When L10 iron platinum in P4/mmm (at 5 GPa) is calculated with r2SCAN meta-GGA, the mean density of states in a window of roughly ±0.2 eV centred on EF is 0.583 states/eV per atom, the average Fermi velocity is 5.720 10⁵ m/s, the spin polarisation in the vicinity of the Fermi level is -51.59 % and the largest local spin magnetic moment μ_spin is 3.189 μB. As measured, FePt (P4/mmm) has an ordered moment of 2.8 μB (for Fe, by neutron diffraction, on a bulk sample).
When BaCuPbO4 in I4mm (+2.25% biaxial strain in the (100) plane, other dimensions held) is calculated with DFT-LDA, the mean density of states in a window of roughly ±0.2 eV centred on EF is 0.461 states/eV per atom.
When Ta3Ge2Si4 in Fmm2 (on the lattice of W3Ge2Si4) is calculated with DFT (PBEsol), the mean density of states in a window of roughly ±0.2 eV centred on EF is 0.261 states/eV per atom.
We ran DFT-LDA on PtTaSe4 in C2/m (at 1 GPa) and found that its mean density of states in a window of roughly ±0.2 eV centred on EF is 0.565 states/eV per atom.
We ran DFT (PBEsol) on Ni2NH in P-4m2 (remark: doubtful) and found that its mean density of states in a window of roughly ±0.2 eV centred on EF is 0.237 states/eV per atom.
When B2 ruthenium monoaluminide in Pm-3m (+2.4% biaxial strain in the (001) plane) is calculated with DFT-LDA, the mean density of states in a window of roughly ±0.2 eV centred on EF is 0.799 states/eV per atom and the average Fermi velocity is 5.499 10⁵ m/s.
When Ta3NbP4 in Pm (+2.4% uniaxial strain along [100]) is calculated with PW91, the mean density of states in a window of roughly ±0.2 eV centred on EF is 0.442 states/eV per atom.
We ran DFT-LDA on ScGe2GaTe5 in P3m1 (+2% biaxial strain in the (0001) plane) and found that its mean density of states in a window of roughly ±0.2 eV centred on EF is 0.401 states/eV per atom.
When Bi2Ca in Cmcm is calculated with DFT (PBE), the mean density of states in a window of roughly ±0.2 eV centred on EF is 0.396 states/eV per atom.
We ran DFT (PBE) on Pb2W in P6_222 and found that its mean density of states in a window of roughly ±0.2 eV centred on EF is 0.560 states/eV per atom.
We ran DFT (PBE) on Pd4SiGe in P-6m2 and found that its mean density of states in a window of roughly ±0.2 eV centred on EF is 0.480 states/eV per atom.
We ran DFT (PBEsol) on NbSiC2 in P6_3mc and found that its mean density of states in a window of roughly ±0.2 eV centred on EF is 0.421 states/eV per atom.
When Fe2Co3Pt3 in P4mm is calculated with DFT (PBEsol), the mean density of states in a window of roughly ±0.2 eV centred on EF is 0.831 states/eV per atom, the spin polarisation in the vicinity of the Fermi level is -35.82 % and the largest local spin magnetic moment μ_spin is 2.900 μB.
We ran DFT-LDA on In2NAs in R3m and found that its mean density of states in a window of roughly ±0.2 eV centred on EF is 0.147 states/eV per atom.
We ran r2SCAN meta-GGA on Co3RhAl4 in Im-3m and found that its mean density of states in a window of roughly ±0.2 eV centred on EF is 0.335 states/eV per atom.
When BiGaPb2O6 in P4/mmm is calculated with DFT (PBEsol) (remark: doubtful), the mean density of states in a window of roughly ±0.2 eV centred on EF is 0.095 states/eV per atom.
We ran DFT-LDA on alpha-tin(II) oxide and found that its mean density of states in a window of roughly ±0.2 eV centred on EF is 0.075 states/eV per atom.
We ran PW91 on MoSiC2 in P63mc (-2% biaxial strain in the (0001) plane) and found that its mean density of states in a window of roughly ±0.2 eV centred on EF is 0.415 states/eV per atom, its strain energy per atom is 13.89 meV per atom and its mean in-plane stress (negative in compression) is -9.528 GPa.
When PbIn in Pm-3m is calculated with DFT (PBEsol), the mean density of states in a window of roughly ±0.2 eV centred on EF is 0.485 states/eV per atom, the average Fermi velocity is 13.25 10⁵ m/s, the C11 is 41.75 GPa, the C12 is 49.18 GPa and the C44 is 15.16 GPa.
We ran AM05 on Ti2PbSrS6 in P4/mmm and found that its mean density of states in a window of roughly ±0.2 eV centred on EF is 0.304 states/eV per atom.
When TaZrCSi in R3m is calculated with LAK, the mean density of states in a window of roughly ±0.2 eV centred on EF is 0.575 states/eV per atom and the average Fermi velocity is 4.553 10⁵ m/s.
When PtMoTe4 in P-6m2 is calculated with LDA (VWN), the mean density of states in a window of roughly ±0.2 eV centred on EF is 0.492 states/eV per atom.
We ran r2SCAN meta-GGA on Al4NiCo2Ir in Pmmm (-0.75% biaxial strain in the (001) plane) and found that its mean density of states in a window of roughly ±0.2 eV centred on EF is 0.281 states/eV per atom, its spin polarisation in the vicinity of the Fermi level is 28.05 % and its largest local spin magnetic moment μ_spin is 0.801 μB.
When dipalladium silicide (Pd2Si) in P6_3/mmc is calculated with DFT (PBE), the mean density of states in a window of roughly ±0.2 eV centred on EF is 0.465 states/eV per atom.
When AlCuAg2 in P3m1 (at 2.5 GPa) is calculated with r2SCAN meta-GGA (remark: doubtful: the k-mesh, or the interpolation on it, may be too coarse), the mean density of states in a window of roughly ±0.2 eV centred on EF is 0.186 states/eV per atom and the average Fermi velocity is 10.99 10⁵ m/s.
When GdAgPb in P63/mmc (on the lattice of GdCuPb) is calculated with DFT (PBEsol) (remark: doubtful), the mean density of states in a window of roughly ±0.2 eV centred on EF is 0.361 states/eV per atom and the spin polarisation in the vicinity of the Fermi level is -7.52 %.
We ran DFT (PBE) on In4Au in Ccce (+1.5% biaxial strain in the (001) plane, other dimensions held) and found that its mean density of states in a window of roughly ±0.2 eV centred on EF is 0.413 states/eV per atom, its strain energy per atom is 3.463 meV per atom and its mean in-plane stress (negative in compression) is 1.305 GPa.
When MoWN2 in P4/mmm (at 2.5 GPa) is calculated with r2SCAN meta-GGA, the mean density of states in a window of roughly ±0.2 eV centred on EF is 0.703 states/eV per atom.
We ran DFT-LDA on Tl2MgC2 in P-3m1 and found that its mean density of states in a window of roughly ±0.2 eV centred on EF is 0.414 states/eV per atom.
We ran r2SCAN+rVV10 on HfWS4 in I-4 and found that its mean density of states in a window of roughly ±0.2 eV centred on EF is 0.929 states/eV per atom.
We ran DFT (PBEsol) on Ni3Pt2Fe5 in P4/mmm and found that its mean density of states in a window of roughly ±0.2 eV centred on EF is 0.726 states/eV per atom, its spin polarisation in the vicinity of the Fermi level is -48.01 % and its largest local spin magnetic moment μ_spin is 2.713 μB.
We ran DFT (PBE) on Al6ZrHf in I4mm and found that its mean density of states in a window of roughly ±0.2 eV centred on EF is 0.281 states/eV per atom.